Simulation summary

bismuth cadmium sulfide (Bi$_2$CdS$_4$) in C2/m by HSE06 => calculated band gap 2.2 eV
zero-dimensional perovskite tetracesium lead hexabromide in R-3c by LDA (remark: without LO-TO splitting) => highest zone-center phonon frequency 129 cm-1; vs measured: Cs4PbBr6 (R-3c): highest zone-centre phonon 126 cm⁻¹ (film, Raman spectroscopy)